| formula | symmetry | case | lab value | functional | average volume per atom [Å^3/atom] |
|---|---|---|---|---|---|
| tetragonal Mg$_{2}$AgInTe$_{4}$ | I-42m | - | - | HSE06 | 33.9 |
| tetragonal SnSi$_{5}$ | I-4m2 | P = 4.5 GPa | - | LDA | 20.7 |
| orthorhombic In$_{5}$P$_{2}$As$_{2}$Sb | Imm2 | - | - | PET-OMAD-S (machine-learned potential) | 28.2 |
| rhombohedral Li$_{2}$ZrI$_{6}$ | R-3 | - | - | r2SCAN+rVV10+SOC | 34.0 |
| SrNbO3 | I4/mcm | - | SrNbO3 (Pnma): volume 13.07 Å³/atom (diffraction) | HISS | 12.8 |
| hexagonal ScAl$_{2}$N$_{3}$ | P-6m2 | uniaxial [1-100] strain of -0.75% | - | r2SCAN | 11.1 |
| rhombohedral GaAlAsSb | R3m | - | - | PBEsol | 25.9 |
| trigonal In$_{3}$GaAl$_{2}$N$_{6}$ | P3m1 | - | - | PET-OMAD-S (machine-learned potential) | 13.1 |
| tetragonal Cs$_{2}$ScCl$_{5}$ | P4/mmm | - | - | r2SCAN+D3(BJ)-ATM+SOC | 34.7 |
| Rh2PtAl | P4/mmm | - | - | PBEsol | 13.8 |
| tetragonal In$_{2}$AgZn | P4mm | - | - | r2SCAN | 20.7 |
| AgCu2AsSe4 | I-42m | - | - | PET-MAD-S 1.6 (machine-learned potential) | 22.8 |
| tetragonal FePtNi | I4mm | ε$_{biax}$ = +1.6% in the (110) plane | - | PBEsol | 12.6 |
| tetragonal TiNi$_{2}$Al$_{3}$ | P4/mmm | - | - | r2SCAN | 13.1 |
| rhombohedral Pb$_{4}$HgSe$_{3}$Te$_{2}$ | R3m | - | - | PET-OMat-S (machine-learned potential) | 31.0 |
| tetragonal Sr$_{2}$NiAuN | P4/mmm | - | - | PET-OMat-S (machine-learned potential) | 21.3 |
| orthorhombic ZnPt$_{2}$In | Pmm2 | ε$_{biax}$ = +0.5% in the (010) plane | - | HSE06 | 16.2 |
| hexagonal Ta$_{3}$W$_{2}$N$_{5}$ | P-6m2 | - | - | PBEsol | 10.4 |
| delta′-niobium mononitride | - | uniaxial [1-100] strain of +1.5% | unstrained NbN (P63/mmc): volume 10.55 Å³/atom (diffraction) | LDA | 10.6 |
| trigonal LiNaAg$_{2}$Se$_{2}$ | P-3m1 | - | - | PBEsol | 19.9 |
| tetragonal Mg$_{2}$ScGe | P4/mmm | - | - | rVV10 | 19.7 |
| tetragonal In$_{4}$PN$_{2}$Sb | P-4m2 | - | - | HSE12 | 21.7 |
| monoclinic Ca$_{2}$SnF$_{8}$ | C2/m | - | - | PBEsol | 13.8 |
| Cs2RbWF6 | Fm-3m | - | - | PET-MAD-S 1.6 (machine-learned potential) | 20.5 |
| tetragonal HfTiZnIn | P4mm | - | - | PBEsol | 17.9 |
| cubic Li$_{3}$As (lithium arsenide) | Pm-3n | - | Li3As (P63/mmc): volume 16.27 Å³/atom (diffraction) | PBEsol | 14.4 |
| lonsdaleite germanium | - | - | Ge (Fd-3m): volume 22.63 Å³/atom (298 K, diffraction) | r2SCAN | 22.8 |
| GeS2 | Fdd2 | -0.8% uniaxial strain along [010] | unstrained GeS2 (Fdd2): volume 24.82 Å³/atom (diffraction) | PBEsol | 27.3 |
| pyrochlore Lu$_{2}$V$_{2}$O$_{7}$ | - | - | - | r2SCAN | 11.0 |
| ZrTiSnS6 | P3m1 | +1% uniaxial strain along [11-20] | - | rVV10 | 22.3 |
| rhombohedral MgSn$_{4}$Se$_{5}$ | R-3m | ε$_{biax}$ = +0.5% in the (0001) plane | - | r2SCAN | 26.2 |
| Pb4MgS5 | R-3m | - | - | HSE06 | 24.7 |